δ′-Ti2N in I41/amd by PBEsol => length of lattice vector a 4.108 Å, unit-cell parameter c 8.775 Å, D_calc 4.923 g/cc, average nearest-neighbor distance 2.031 Å, smallest first-neighbour distance of titanium 2.031 Å, maximum first-shell Ti–neighbour separation r_max 2.060 Å [measured: a = 4.226, c = 8.452 Å (tetragonal ordered, annealed at 800 K); Ti2N (P42/mnm): density = 4.91 g/cm³ (X-ray density)]
TiSSe, sheet by PBEsol => length of lattice vector a 3.408 Å, average nearest-neighbor distance 2.440 Å, geometric thickness (center to center of the outermost atoms) 2.970 Å, smallest first-neighbour distance of selenium 2.551 Å, maximum first-shell Se–neighbour separation r_max 2.551 Å
Sr2HfRuO6 in P4/mcc, +2.4% biaxial strain in the (001) plane by PBE => length of lattice vector a 5.820 Å, unit-cell parameter c 8.061 Å, D_calc 6.700 g/cc, average nearest-neighbor distance 2.164 Å, smallest first-neighbour distance of ruthenium 2.015 Å, maximum first-shell Ru–neighbour separation r_max 2.046 Å
Li5NCl2 in R-3m, #166, ε_[1-100] = +0.75%, uniaxial by r²SCAN => length of lattice vector a 3.641 Å, unit-cell parameter c 28.53 Å, D_calc 1.827 g/cc, average nearest-neighbor distance 2.186 Å, smallest first-neighbour distance of chlorine 2.507 Å, maximum first-shell Cl–neighbour separation r_max 2.575 Å
Cu2TaYSi4 in P4mm, #99, (110) plane strained biaxially by +1.6% by PBEsol => length of lattice vector a 3.651 Å, unit-cell parameter c 9.523 Å, D_calc 6.663 g/cc, average nearest-neighbor distance 2.515 Å, smallest first-neighbour distance of copper 2.359 Å, maximum first-shell Cu–neighbour separation r_max 2.613 Å
ZrHfCN in P2/m, #10, initially P2/m, polymorph 1 by PBEsol => length of lattice vector a 5.616 Å, b-axis lattice constant 3.240 Å, unit-cell parameter c 5.617 Å, D_calc 10.20 g/cc, average nearest-neighbor distance 2.288 Å, interaxial angle β in the conventional cell 109.5 °
Nb3ZrC4 in R-3m, #166 by PBEsol => length of lattice vector a 3.179 Å, unit-cell parameter c 31.20 Å, D_calc 7.625 g/cc, average nearest-neighbor distance 2.240 Å, smallest first-neighbour distance of niobium 2.231 Å, maximum first-shell Nb–neighbour separation r_max 2.234 Å
Ru6NbAl in P4/mmm, #123 by r²SCAN => length of lattice vector a 3.859 Å, unit-cell parameter c 7.599 Å, D_calc 10.65 g/cc, average nearest-neighbor distance 2.688 Å, smallest first-neighbour distance of niobium 2.729 Å, maximum first-shell Nb–neighbour separation r_max 2.741 Å
SnSi3C4 in P-43m, #215 by PBEsol => length of lattice vector a 4.523 Å, D_calc 4.505 g/cc, average nearest-neighbor distance 1.939 Å, smallest first-neighbour distance of tin 2.104 Å, maximum first-shell Sn–neighbour separation r_max 2.104 Å
Ga2InN2As in I-4m2, #119 by PBE => length of lattice vector a 3.615 Å, unit-cell parameter c 15.42 Å, D_calc 5.886 g/cc, average nearest-neighbor distance 2.151 Å
PtPdNi2Ge4 in Pm, -2% biaxial strain in the (001) plane by r²SCAN => length of lattice vector a 5.430 Å, b-axis lattice constant 3.491 Å, unit-cell parameter c 6.173 Å, D_calc 10.07 g/cc, average nearest-neighbor distance 2.410 Å, smallest first-neighbour distance of platinum 2.401 Å
Ti4Al2CN in P-3m1, -0.5% biaxial strain in the (0001) plane by PBEsol => length of lattice vector a 2.989 Å, unit-cell parameter c 13.60 Å, D_calc 4.285 g/cc, average nearest-neighbor distance 2.260 Å, smallest first-neighbour distance of carbon 2.076 Å, maximum first-shell C–neighbour separation r_max 2.076 Å [measured: unstrained Ti2AlC0.5N0.5 (alloy, hexagonal, P63/mmc): density = 4.2 g/cm³ (polycrystal, experimental density)]
In2Ba3O6 in I4/mmm, #139, ε_[001] = -1.2%, uniaxial by PBEsol => length of lattice vector a 4.196 Å, unit-cell parameter c 21.26 Å, D_calc 6.544 g/cc, average nearest-neighbor distance 2.235 Å, smallest first-neighbour distance of indium 2.064 Å, maximum first-shell In–neighbour separation r_max 2.133 Å [measured: unstrained In2Ba3O6 (I4/mmm): a = 4.192, c = 21.689 Å (diffraction)]
Zn2Hg2CdS5 in Imm2, #44, (010) plane strained biaxially by +0.75% by r²SCAN => length of lattice vector a 4.032 Å, b-axis lattice constant 20.22 Å, unit-cell parameter c 5.716 Å, D_calc 5.735 g/cc, average nearest-neighbor distance 2.420 Å, smallest first-neighbour distance of mercury 2.560 Å
Ti6CN5 in P2/m, #10, (001) plane strained biaxially by +1.6% by PBEsol => length of lattice vector a 5.256 Å, b-axis lattice constant 3.030 Å, unit-cell parameter c 7.238 Å, D_calc 5.320 g/cc, average nearest-neighbor distance 2.117 Å, smallest first-neighbour distance of nitrogen 2.113 Å
Sn2P in I4_1/amd, #141 by PBEsol => length of lattice vector a 5.482 Å, unit-cell parameter c 9.091 Å, D_calc 6.524 g/cc, average nearest-neighbor distance 2.750 Å, smallest first-neighbour distance of tin 2.750 Å, maximum first-shell Sn–neighbour separation r_max 3.042 Å
PtSnTiSe6 in Cm, #8 by PBE+D3(BJ) => length of lattice vector a 18.61 Å, b-axis lattice constant 3.711 Å, unit-cell parameter c 5.775 Å, D_calc 6.957 g/cc, average nearest-neighbor distance 2.548 Å, interaxial angle β in the conventional cell 90.48 °
AlN in Fm-3m, +2% biaxial strain in the (111) plane by PBEsol => length of lattice vector a 4.095 Å, D_calc 3.967 g/cc, average nearest-neighbor distance 2.047 Å, smallest first-neighbour distance of aluminum 2.047 Å, maximum first-shell Al–neighbour separation r_max 2.047 Å, strain along the (111) plane normal -0.318 % [measured: unstrained AlN (rock salt (B1), Fm-3m): a = 4.043 Å; unstrained AlN (wurtzite, P63mc): density = 3.25 g/cm³ (300 K)]
GaZnCo2Sm in P4/nmm, #129 by PBE => length of lattice vector a 4.066 Å, unit-cell parameter c 9.996 Å
AlAgPtRu2 in I4mm, #107, ε_[110] = +4.5%, uniaxial by PBEsol => length of lattice vector a 2.944 Å, unit-cell parameter c 16.75 Å, D_calc 12.18 g/cc, average nearest-neighbor distance 2.588 Å, smallest first-neighbour distance of platinum 2.678 Å, maximum first-shell Pt–neighbour separation r_max 2.944 Å
galena (lead(II) sulfide) in Fm-3m, #225 by PBE => length of lattice vector a 6.006 Å, D_calc 7.335 g/cc, average nearest-neighbor distance 3.003 Å [measured: a = 5.97 Å (rock salt, 298 K), density = 7.5 g/cm³ (300 K)]
MnIrNiSn7 in Fmm2 by PBE => length of lattice vector a 9.493 Å, b-axis lattice constant 13.29 Å, unit-cell parameter c 13.36 Å
SnMoO5 in P21/m, +1.6% biaxial strain in the (001) plane by rev-vdW-DF2 => length of lattice vector a 6.638 Å, b-axis lattice constant 3.943 Å, unit-cell parameter c 6.892 Å, D_calc 5.429 g/cc, average nearest-neighbor distance 1.889 Å, smallest first-neighbour distance of molybdenum 1.690 Å
AgZr3 in Pm-3m, #221 by PBEsol => length of lattice vector a 4.343 Å, D_calc 7.733 g/cc, average nearest-neighbor distance 3.071 Å
InGa3O6 in Cm, +1% biaxial strain in the (001) plane by PBE => length of lattice vector a 12.93 Å, b-axis lattice constant 3.209 Å, unit-cell parameter c 5.978 Å, D_calc 5.770 g/cc, average nearest-neighbor distance 1.914 Å, smallest first-neighbour distance of gallium 1.844 Å
BiSi2NbO8 in I-4m2, +1.5% uniaxial strain along [001] by PBE => length of lattice vector a 6.846 Å, unit-cell parameter c 6.100 Å, D_calc 5.647 g/cc, average nearest-neighbor distance 1.750 Å, smallest first-neighbour distance of oxygen 1.643 Å, maximum first-shell O–neighbour separation r_max 1.666 Å
MnS (manganese(II) sulfide) in R-3m, #166 by PBEsol => length of lattice vector a 3.574 Å, unit-cell parameter c 8.654 Å, D_calc 4.528 g/cc, average nearest-neighbor distance 2.517 Å, smallest first-neighbour distance of manganese 2.517 Å, maximum first-shell Mn–neighbour separation r_max 2.517 Å [measured: MnS (cubic): density = 3.99 g/cm³ (298 K)]
alpha-tin monoxide by r2SCAN+rVV10 => length of lattice vector a 3.800 Å, unit-cell parameter c 4.754 Å, D_calc 6.517 g/cc, average nearest-neighbor distance 2.221 Å, shortest distance between tin and a neighbouring atom 2.221 Å [measured: a = 3.79, c = 4.83 Å (romarchite), density = 6.45 g/cm³ (tP4)]
KNiV3O9 in R3 by PBE+U => length of lattice vector a 10.42 Å, unit-cell parameter c 8.190 Å
zinc-blende ZnS in F-43m by PBEsol => length of lattice vector a 5.351 Å, D_calc 4.224 g/cc, average nearest-neighbor distance 2.317 Å [measured: a = 5.4 Å (sphalerite), density = 4.09 g/cm³ (β, 300 K)]
FeB-type PtY, ε_[001] = +2.4%, uniaxial by r²SCAN => length of lattice vector a 7.046 Å, b-axis lattice constant 4.430 Å, unit-cell parameter c 5.697 Å, D_calc 10.61 g/cc, average nearest-neighbor distance 2.909 Å, smallest first-neighbour distance of platinum 2.891 Å
TiSiO4 in Cmmm, +4.5% uniaxial strain along [001] by PBEsol => length of lattice vector a 6.119 Å, b-axis lattice constant 6.245 Å, unit-cell parameter c 2.911 Å, D_calc 4.179 g/cc, average nearest-neighbor distance 1.830 Å, smallest first-neighbour distance of oxygen 1.776 Å